DFT results

According to PW91, SrLaAlO4 (space group I4mm) has a theoretical minimum direct energy gap of 3.348 eV.
According to DFT-PBEsol, YScSi2O7 (space group C2) has a theoretical minimum direct energy gap of 4.912 eV.
According to rev-vdW-DF2, In2AlSb3 (indium aluminum antimonide) (space group #8) (Cm order with 39% unlike pairs) has a mean atomic volume of 34.3 Å³/atom.
At the DFT-PBEsol level, In2PAs (space group #8) shows a d_min(As–first shell) of 2.609 Å and a largest As–ligand distance in the first coordination shell of 2.635 Å.
At the GFN1-xTB (tight binding) level, LiW6Se8 (lithium tungsten selenide) (space group #148) shows a G_H of 23.75 GPa, a VRH Young's modulus of 63.13 GPa, a C11 of 83.58 GPa, a C12 of 38.29 GPa, a C13 of 45.17 GPa and a C33 of 152.0 GPa.
At the HSE06@PBE level, an ultrathin sheet of Ga2TeSe (+1% uniaxial strain in its plane, at right angles to a shortest lattice vector) (remark: doubtful) shows an ionisation energy of 5.88 eV.
At the HSE06@PBE level, cubic ZrO2 shows a theoretical minimum direct energy gap of 5.612 eV. As measured, ZrO2 (monoclinic, P21/c) has a smallest direct gap of 5.3 eV (electron energy loss spectroscopy).
At the PET-OMat-S+D3(BJ) (machine-learned potential) level, Na5PH2 (space group #123) (remark: without LO-TO splitting) shows a highest Γ-point phonon frequency of 781 cm^-1.